Calculated properties

Crystal	Symmetry	System	Functional	Remark	Result	expt.
auricupride (Cu3Au)	-	-	PET-OMat-S (machine-learned potential)	-	bulk modulus B_0 141 GPa	bulk modulus 152 GPa
Ruddlesden–Popper Ba3Zr2O7	-	shear strain of +1.5% between the [110] and [001] directions	PBEsol	-	effective mass of electrons 0.51 m_e	-
MgZn2S2Te	Imm2	-	PBE	-	effective mass of electrons 0.16 m_e	-
TiTaNbC3	P-3m1	P-3m1 order with 33% unlike pairs	optB88-vdW	-	density of states N(E) averaged over approximately E_F ± 0.4 eV 0.323 states/eV per atom	-
TiPtIr2Si4	Pm	-	r2SCAN	-	theoretical band gap 0.00 eV	-
TiAsCl	P3m1	-	PBE+SOC	doubtful	effective mass of electrons 3.24 m_e	-
ordered Zn0.5Hg0.5S	P-4m2	ε = +1.5% along [100], all other strain components zero	PBE	-	strain energy E_s 1.479 meV atom⁻¹; uniaxial stress (tension positive) 1.270 GPa	-
SrGeCrNbO6	F-43m	-	MACE-MPA-0 (machine-learned potential)	-	minimum optical phonon frequency ω_min at the Γ point (imaginary modes negative) -208.8 cm-1	-
TiCo	Pm-3m	-	optB86b-vdW	-	bulk modulus B_0 171 GPa	bulk modulus 154 GPa
ordered Sn0.125Si0.875	P-43m	-1% (001) biaxial strain	PBE	-	cell volume per atom 21.8 Å3/atom	-
Cd6S3Se2Te	Cm	+0.5% strain applied along the [100] axis	LDA	-	theoretical band gap 0.22 eV	-
rock-salt ScS	Fm-3m	+2% biaxial strain in the (001) plane	MACE-MPA-0 (machine-learned potential)	-	strain energy E_s 11.14 meV atom⁻¹; mean in-plane stress σ_∥ (positive = tensile) 4.675 GPa	-
La4PbSb2	I-42d	+2.4% (001) biaxial strain	PBE	-	cell volume per atom 34.5 Å3/atom	-
AlBSb2	R3m	+2.25% (0001) biaxial strain	LDA	-	density of states N(E) averaged over approximately E_F ± 0.2 eV 0.038 states/eV per atom	-
Ce2GaSb4As	I4mm	-2.4% (001) biaxial strain	r2SCAN	-	length of lattice vector a 4.324 Å; cell length c 20.85 Å; crystal density 7.768 g/cm^3; avg. NN distance r_NN 3.061 Å; minimum first-shell distance around As 3.059 Å; longest As bond length in the first coordination shell 3.509 Å	-
Si3N4	I-43d	in the unit cell of Ge3N4	HSE06@PBE	-	theoretical band gap 3.90 eV	unstrained Si3N4 (amorphous): band gap 5.0 eV (stoichiometric)
SrCaTi2O6	Cmcm	-	PBE	doubtful	hole effective mass m_h* harmonically averaged over directions 1.669 m_e	-
Mg10GeBi	C2	-	PBE+D3(BJ)	doubtful: the k-mesh, or the interpolation on it, may be too coarse	density of states N(E) averaged over approximately E_F ± 0.4 eV 0.431 states/eV per atom	-
AgTa3O8	Pmmn	-	SevenNet-l3i5 (machine-learned potential)	without LO-TO splitting	highest phonon wavenumber at q = 0 (without LO–TO splitting) 962 cm-1	-
Sr6CN2Te	P4/mmm	in the unit cell of Sr6CN2Se	PBEsol	-	avg. NN distance r_NN 2.687 Å; Te-site bond length averaged over the 12 nearest neighbours 3.681 Å	-
HfTaTe4	P2/m	-	PBE	doubtful: it includes the strain energy of another functional's geometry	formation enthalpy -0.56 eV/atom	-
Al3PAs2	I-4m2	-2.25% strain applied along the [100] axis	RPBE	-	theoretical minimum direct band gap 1.815 eV	-
hexagonal CsMgCl3	-	+1% (0001) biaxial strain	PET-MAD-S 1.6+D3(BJ) (machine-learned potential)	-	cell volume per atom 28.2 Å3/atom	-
KPt2S3	R-3m	-	PET-OMAD-S (machine-learned potential)	-	cell volume per atom 22.9 Å3/atom	volume 22.63 Å³/atom (diffraction)